1. AsSCl in Pnma: r2SCAN+rVV10 calculated E$_g$ 1.80 eV
2. BaNb$_3$O$_6$ in P4/mmm: DFT (r2SCAN) calculated E$_g$ 0.00 eV
3. RbScO$_2$ in P-3m1: hybrid DFT (HSE06) calculated E$_g$ 5.24 eV
4. ThO(TeO$_3$) in P2$_1$/m: r2SCANh calculated E$_g$ 4.22 eV
5. TaRe$_2$B in Pnma: DFT-PBE calculated E$_g$ 0.00 eV
6. V$_7$O$_{12}$ in P-1: r2SCAN+U calculated E$_g$ 0.11 eV
7. La2HfN2Se2 in I4/mmm: hybrid DFT (HSE06) calculated E$_g$ 1.73 eV
8. Ta$_4$BeB in P4/nbm: DFT (r2SCAN) calculated E$_g$ 0.00 eV
9. Bi$_2$Mg$_2$Ti$_2$O$_9$ in Pbam: DFT (r2SCAN) calculated E$_g$ 3.24 eV
10. ordered CdHf$_{0.5}$Ti$_{0.5}$O$_3$ in R3: hybrid DFT (HSE06) calculated E$_g$ 4.07 eV
11. CrS in C2/c: hybrid DFT (HSE06) calculated E$_g$ 1.60 eV
12. Ca$_2$Zr$_3$O$_8$ in C2/m: DFT (r2SCAN) calculated E$_g$ 4.33 eV
13. Cs$_2$MnFeCl$_6$ in C2/m: r2SCAN+rVV10 calculated E$_g$ 0.98 eV
14. Cs$_2$CdO$_2$ in Pbcn: hybrid DFT (HSE06) calculated E$_g$ 3.00 eV
15. VIOF$_6$ in P-1: hybrid DFT (HSE06) calculated E$_g$ 3.29 eV
16. Cs$_3$Pb$_2$F$_9$ in R3m: hybrid DFT (HSE06) calculated E$_g$ 2.93 eV
17. rubidium germanium chloride in R3c: DD-RSH-CAM with spin-orbit coupling calculated E$_g$ 3.46 eV; vs observed: RbGeCl3 (P21/m): optical gap = 3.9 eV (powder, UV-visible absorption edge)
18. cadmium disulfate in P2$_1$/c: r2SCANh calculated E$_g$ 5.97 eV
19. NaLi$_3$MoO$_5$ in P-1: DD-r2SCANH with spin-orbit coupling calculated E$_g$ 5.56 eV
20. Mg$_3$Ta$_6$O$_{11}$ in P-3m1: hybrid DFT (HSE06) calculated E$_g$ 1.35 eV
21. α-zinc thioaluminate: hybrid DFT (HSE06) calculated E$_g$ 3.47 eV; vs observed: band gap = 3.5 eV (single crystal, 300 K, optical absorption edge)
22. cubic perovskite europium titanium oxide: DFT-PBE calculated E$_g$ 0.00 eV
23. NaCuNb$_2$S$_4$ in P3m1: r2SCANh calculated E$_g$ 0.65 eV
24. Be$_2$B$_2$O$_5$ in C2/c: hybrid DFT (HSE06) calculated E$_g$ 7.44 eV